DFT results

Crystal & Space group & Method & Result & measured \\
\hline
V2O5 & Ama2 & GW (G0W0@r2SCAN) & calculated band-gap energy 2.92 eV & V2O5 (orthorhombic Pmmn): optical gap 2.11 eV (powder, 300 K, UV-vis diffuse reflectance) \\
monoclinic Mn6Cu2LiTe9 & Cm & DFT (PBEsol) & mean atomic volume 27.4 Å^3/atom & - \\
Mg3Al8Si3P14 & P1 & DFT (PBEsol) & rigidity modulus 39 GPa; Young's modulus E 101 GPa & - \\
alpha-NdB3O6 & - & DFT (PBEsol) & bulk elastic modulus 133 GPa & - \\